Computed values

| formula | symmetry | system | functional | remark | mean atomic volume [Å³ per atom] | experiment |
|---|---|---|---|---|---|---|
| MoHgO4 | P2/c, no. 13 | - | SevenNet-l3i5 (machine-learned potential) | - | 13.8 | MoHgO4 (C2/c): volume 13.58 Å³/atom (diffraction) |
| CdPb5Se6 | C2/m, no. 12 | - | r2SCAN | - | 28.4 | - |
| Ni2ScSi3 | I4/mmm, no. 139 | - | PET-MAD-S 1.6 (machine-learned potential) | - | 14.0 | - |
| GaAuSeTe | P-6m2, no. 187 | - | optB88-vdW | - | 28.8 | - |
| GeSi5 | P2/c | +2% biaxial strain in the (001) plane | MS2 | - | 20.9 | - |
| Ti4O5 | I4/m, no. 87 | +2% (001) biaxial strain | PBEsol | - | 10.1 | - |
| ordered Rb1.5KLi0.5Sb | R-3m, no. 166 | - | HSE06 | - | 40.1 | - |
| Co6WTa | Pmm2, no. 25 | +1% (001) biaxial strain | PET-OMat-S (machine-learned potential) | - | 12.0 | - |
| ReRb2CsO4 | I-42m, no. 121 | - | MACE-MPA-0 (machine-learned potential) | - | 22.3 | - |
| NiMn4Ta5 | P4/mmm, no. 123 | - | PBEsol | - | 13.9 | - |
| KF2H | R-3m, no. 166 | - | PET-MAD-S 1.6 (machine-learned potential) | - | 16.9 | KF2H (I4/mcm): volume 13.68 Å³/atom (diffraction) |
| Pt2HfSe5Te | Cm, no. 8 | - | rev-vdW-DF2 | - | 24.1 | - |
| C5H5N3O | P-1, no. 2 | under 6 GPa | r²SCAN+D3(BJ) | - | 7.6 | C5H5N3O (P-1) at ambient pressure: volume 9.55 Å³/atom (10 K, diffraction) |
| MoPt2SnTe8 | P2/m, no. 10 | - | r²SCAN+rVV10 | - | 27.1 | - |
| IrGa6TeSe | P-62c, no. 190 | - | MACE-MPA-0 (machine-learned potential) | - | 20.1 | - |
| guanajuatite (Bi2Se3) | - | under uniaxial strain of +0.75% in the [010] direction | GFN1-xTB (tight binding) | doubtful: it relaxed to a cell whose proportions differ from the given one's by over 8% | 25.2 | unstrained Bi2Se3 (Pnma): volume 28.11 Å³/atom (diffraction) |
| ZrYNO2 | I212121, no. 24 | - | PBEsol | - | 13.1 | - |
| Bi3Mg4K | R-3m, no. 166 | - | HSE06 | - | 32.3 | - |
| TiTeSe2 | Pm | +2.4% uniaxial strain along [100] | r²SCAN+D3(BJ) | - | 23.5 | - |
| Sc3LaAs4 | Cmmm, no. 65 | - | r2SCAN | - | 22.9 | - |
| monteponite (CdO) | - | - | PBEsol | - | 13.0 | volume 12.95 Å³/atom (diffraction) |
| Bi5AlY4 | I4/m, no. 87 | - | PET-OMAD-S (machine-learned potential) | - | 29.7 | - |
| VTe | Cmcm, no. 63 | -1% (001) biaxial strain | MACE-MPA-0+D3(BJ) (machine-learned potential) | - | 20.2 | unstrained VTe (P63/mmc): volume 20.61 Å³/atom (diffraction) |
| AuCu2Y3 | P4/mmm, no. 123 | - | HSEsol | - | 21.3 | - |